Simulation summary

PW91 run on W3Mo2 (space group C2/m) finished: N(E) within ~0.2 eV of E_F = 0.522 states/eV per atom
DFT-PBE run on RuVO4 (space group Cmmm), (100) surface, 9.8 Å film finished: N(E) within ~0.2 eV of E_F = 0.537 states/eV per atom
DFT (r2SCAN) run on CuAl2-type iron distannide (remark: not the ground state) finished: N(E) within ~0.2 eV of E_F = 0.432 states/eV per atom, near-E_F spin polarization = -6.99 %, max. atomic spin moment m_s = 2.140 μB; vs experimental value: ordered moment = 1.7 μB (for Fe, 5 K, magnetic structure in MAGNDATA)
DFT-PBEsol run on Pt2Mo-type VNi2, (010) surface, 8.9 Å thick finished: N(E) within ~0.2 eV of E_F = 1.314 states/eV per atom
vdW-DF-cx run on Pd5AlI2 (space group I4/mmm) finished: N(E) within ~0.2 eV of E_F = 0.407 states/eV per atom
DFT-PBE run on CdAl4 (space group R-3m), (10-11) surface, 5.0 Å thick finished: N(E) within ~0.2 eV of E_F = 0.316 states/eV per atom
PBE+D3 run on BiInSb2Te6 (space group Cm) (remark: doubtful) finished: N(E) within ~0.2 eV of E_F = 0.062 states/eV per atom
DFT (LDA) run on PdTa2S3Se3 (space group Cm) finished: N(E) within ~0.2 eV of E_F = 0.148 states/eV per atom
revPBE run on TiNiSi2 (space group Pmn21) finished: N(E) within ~0.2 eV of E_F = 0.369 states/eV per atom
r²SCAN+rVV10 run on copper, (001) surface, 10.7 Å thick finished: N(E) within ~0.2 eV of E_F = 0.277 states/eV per atom
optB88-vdW run on NiMoP2 (space group P63/mmc), (10-10) surface, 14.5 Å thick finished: N(E) within ~0.2 eV of E_F = 0.449 states/eV per atom
DFT-PBEsol run on Ti3MoN2 (space group Imm2) finished: N(E) within ~0.2 eV of E_F = 0.697 states/eV per atom
DFT-PBE run on Co4HfZrSi4 (space group C2/m), (010) surface, 5.6 Å thick finished: N(E) within ~0.2 eV of E_F = 1.068 states/eV per atom
DFT-PBE run on CdMnTe2 (space group P-3m1), (11-20) surface, 6.4 Å thick finished: N(E) within ~0.2 eV of E_F = 0.336 states/eV per atom, near-E_F spin polarization = 33.62 %, max. atomic spin moment m_s = 4.286 μB
DFT-PBE run on BiPd (space group P63/mmc), (11-20) surface, 8.5 Å thick (remark: doubtful) finished: N(E) within ~0.2 eV of E_F = 0.579 states/eV per atom
DFT-PBE run on tetragonal diiron arsenide, (100) surface, 5.5 Å thick finished: N(E) within ~0.2 eV of E_F = 0.753 states/eV per atom, near-E_F spin polarization = -14.43 %, max. atomic spin moment m_s = 2.539 μB
revPBE run on MgLaAuAl (space group F-43m), (110) surface, 10.2 Å thick finished: N(E) within ~0.2 eV of E_F = 0.691 states/eV per atom
DFT (LDA) run on NbOSe (space group P63mc) finished: N(E) within ~0.2 eV of E_F = 1.194 states/eV per atom
DFT (LDA) run on nickel diarsenide, (111) slab, thickness ~10 Å, P replacing the outermost As atoms finished: N(E) within ~0.2 eV of E_F = 0.347 states/eV per atom
DFT (r2SCAN) run on PdNiGe2 (space group Pmc21) finished: N(E) within ~0.2 eV of E_F = 0.273 states/eV per atom
DFT (r2SCAN) run on ThPb (space group R-3m), (11-20) surface, 5.2 Å thick finished: N(E) within ~0.2 eV of E_F = 0.891 states/eV per atom
DFT (r2SCAN) run on NbWS4 (space group Pm), sheet, 1 layer finished: N(E) within ~0.2 eV of E_F = 0.445 states/eV per atom
WC run on PtNiAl3 (space group P3m1) finished: N(E) within ~0.2 eV of E_F = 0.209 states/eV per atom
DFT (r2SCAN) run on CoAg (space group R-3m), (10-10) surface, 3.9 Å thick finished: N(E) within ~0.2 eV of E_F = 0.749 states/eV per atom, near-E_F spin polarization = -62.15 %, max. atomic spin moment m_s = 2.115 μB
revPBE run on RhPbBi (space group Ima2), (010) surface, 6.7 Å thick finished: N(E) within ~0.2 eV of E_F = 0.416 states/eV per atom
DFT-PBEsol run on PtNiSi2, (110) slab, thickness ~9 Å, Co replacing the outermost Ni atoms finished: N(E) within ~0.2 eV of E_F = 0.406 states/eV per atom
DFT (r2SCAN) run on TiVSi4 (space group Amm2), (010) surface, 6.9 Å thick finished: N(E) within ~0.2 eV of E_F = 0.449 states/eV per atom
DFT-PBEsol run on TaNbC2 (space group P-6m2), (11-20) surface, 5.5 Å film (remark: doubtful) finished: N(E) within ~0.2 eV of E_F = 0.264 states/eV per atom
LDA (VWN) run on lanthanum, (0001) slab, film thickness ~9 Å (remark: doubtful: the average over energy may be far from the value at the Fermi level itself, and can even change the other way) finished: N(E) within ~0.2 eV of E_F = 2.565 states/eV per atom
DFT-PBE run on molybdenum monocarbide, (10-10) slab, thickness ~8 Å, P replacing the outermost C atoms finished: N(E) within ~0.2 eV of E_F = 0.653 states/eV per atom
DFT-PBE run on L12 Ni3Pd (space group Pm-3m), (111) surface, 8.4 Å film finished: N(E) within ~0.2 eV of E_F = 1.819 states/eV per atom, near-E_F spin polarization = -82.65 %, max. atomic spin moment m_s = 0.802 μB
PBE+D3(BJ) run on SnMoS2Se2 (space group Cm) finished: N(E) within ~0.2 eV of E_F = 0.358 states/eV per atom